compound  space group  case  experiment  theory  remark  result
monoclinic Hf2VS2Se4  Cm  -1% biaxial strain in the (001) plane  -  r²SCAN+D3(BJ)  -  longest distance from Se to its first shell of neighbours 2.698 Å; strain normal to the (001) plane 0.878 %
monoclinic C5Cl2BrI2N  P2_1/c  -  -  DFT (LDA)  -  computed smallest direct gap 2.380 eV
seifertite (SiO2)  Pbcn  -  SiO2 (P42/mnm): optical gap = 8.75 eV (single crystal, 290 K, optical absorption threshold)  evGW@r²SCAN  -  computed smallest direct gap 9.712 eV
rhombohedral Sc4InAl2N7  R-3m  at 3 GPa  -  DFT-PBEsol  -  computed band gap 0.64 eV
rhombohedral ScBiO2  R-3m  -  -  MACE-MPA-0 (machine-learned potential)  without LO-TO splitting  top optical phonon 566 cm⁻¹
tetragonal Sr2Ca2Sb2S  I4/mmm  -  -  DFT-PBEsol  -  energy of formation -1.37 eV per atom
monoclinic NiCuSn2  P2_1/m  -  -  DFT-r2SCAN  -  volume 17.1 Å³ per atom
monoclinic SnH7N3O3  P2_1/c  -  -  r²SCAN+D3(BJ)  doubtful  mean electron mass 3.73 electron masses
rhombohedral Nb2CoNiSi2  R-3m  -  -  AM05  -  density of states within about 0.2 eV of the Fermi level 0.968 states/eV per atom
YScIn2N4  I-4m2  -  -  r²SCANh  -  computed smallest direct gap 2.412 eV; median energy of the optical transitions 6.260 eV
CaCu2SiSe3Te  Ama2  -  -  DFT-HSE06  doubtful: it includes the strain energy of another functional's geometry  energy relative to the Cm order with 54% unlike pairs 6.419 meV/atom
Na2NiSnO4  P2/m  spins parallel  -  DFT-r2SCAN  -  largest spin moment on one atom 1.649 μB
Pb3Si3N8  P-6  +0.8% biaxial strain in the (0001) plane  -  MS1  -  volume 14.1 Å³ per atom
rhombohedral LaAuSTe  R-3m  -  -  SG4  doubtful: it includes the strain energy of another functional's geometry  energy of formation -1.19 eV per atom
orthorhombic Al3B2As5  Imm2  -  -  PET-OMAD-S (machine-learned potential)  without LO-TO splitting  top optical phonon 596 cm⁻¹
AlB4Sb5  Imm2  -  -  DFT-r2SCAN  -  density 5.581 g/cm³; mean distance to the nearest neighbour 2.322 Å; lattice constant a 3.825 Å; lattice constant b 19.35 Å; lattice constant c 5.459 Å; mean distance from the Sb site to its first shell of neighbours 2.310 Å